Calculated properties

1. B₄N₃As [Imm2]: PBE+D3(BJ) density of states within about 0.2 eV of the Fermi level 0.056 states/eV per atom
2. GaInBN₃ [P3m1]: PET-OMAD-S (machine-learned potential) volume 11 Å³/atom
3. Fe₂GeSi [P6̄m2]: WC (remark: doubtful: it includes the strain energy of another functional's geometry) formation energy -0.2 eV/atom
4. NiPS3 [C2/m], -1% biaxial strain in the (001) plane: HSE06 calculated band gap 2.8 eV [lab value: unstrained NiPS3 (monoclinic, C2/m): optical gap 1.6 eV]
5. CrGeTe₃ [R3̄], cell parameters taken from CrSiTe₃: LDA (remark: doubtful: the gap is so narrow that the bands may be crossed or inverted) calculated band gap 0.1 eV [lab value: unstrained CrGeTe3 (R-3): band gap 0.6 eV (indirect, approximate)]
6. Ti₂TaNbRu₄ [P4/mmm], +1% uniaxial deformation along [110]: r2SCAN (remark: doubtful) density of states within about 0.2 eV of the Fermi level 0.762 states/eV per atom
7. SnGeSeTe [Pmn21]: vdW-DF-C09 (remark: doubtful: the gap is so narrow that the bands may be inverted) electron effective mass 0.23 m_e
8. LiS₄Br, two-dimensional crystal: HSE06 calculated band gap 0.0 eV
9. Ti₃SiO₈ [C2/m]: PBE density 4.136 g/cm³, mean distance to the nearest neighbour 1.870 Å, lattice constant a 9.048 Å, lattice constant b 5.834 Å, lattice constant c 4.559 Å, β of the conventional cell 90.12 °
10. NaFeSe₂ [C222₁]: PBEsol magnetic moment 0.0 μB/atom
11. LaNdFeO4 [I4mm]: r2SCAN (remark: doubtful) density of states within about 0.2 eV of the Fermi level 0.895 states/eV per atom, spin polarisation near the Fermi level 70.93 %
12. InAlP₂ [Pmn2₁]: PBEsol hole mass (harmonic mean over directions) 0.302 m_e
13. ScInAl₂N₄ [I4̄]: optB88-vdW volume 13 Å³/atom
14. LiAuSb [P4/nmm]: PBEsol volume 22 Å³/atom
15. BaAl₂HfO₆ [P4/mmm], under an applied pressure of 5 GPa: PBE volume 11 Å³/atom
16. Sr₂RuHfO₆ [I4/m]: PBE density of states within about 0.2 eV of the Fermi level 0.277 states/eV per atom, spin polarisation near the Fermi level -98.71 %, largest spin moment on one atom 1.462 μB
17. AlAs: PET-MAD-S 1.6+D3(BJ) (machine-learned potential) volume 23 Å³/atom [lab value: volume 22.67 Å³/atom (diffraction)]
18. CdZnO2 [P3m1], +1.5% biaxial strain in the (0001) plane: PET-OMat-S (machine-learned potential) volume 15 Å³/atom
19. In₃B₅N₈ [P3m1]: LDA (remark: doubtful: it includes the strain energy of another functional's geometry) formation energy -0.1 eV/atom
20. CaNTe₃ [R3̄]: PBE+D3(BJ) density of states within about 0.2 eV of the Fermi level 0.257 states/eV per atom
21. MgSnO₃ [P4mm]: LDA lowest optical phonon at the zone centre (negative if imaginary) -138.8 cm⁻¹, mean electronic relative permittivity 4.159, long-wavelength refractive index (mean over directions) 2.039
22. ZrNbMo₂N₄ [P2/m], (001) in-plane biaxial strain of +0.75%: rev-vdW-DF2 density of states within about 0.2 eV of the Fermi level 0.328 states/eV per atom
23. HfTiO₄ [I4̄m2], [001] axis strained by +2%, remaining dimensions unchanged: GW (G₀W₀@PBE) calculated smallest direct gap 4.247 eV
24. AuGaNCl [R3m]: vdW-DF formation energy -0.1 eV/atom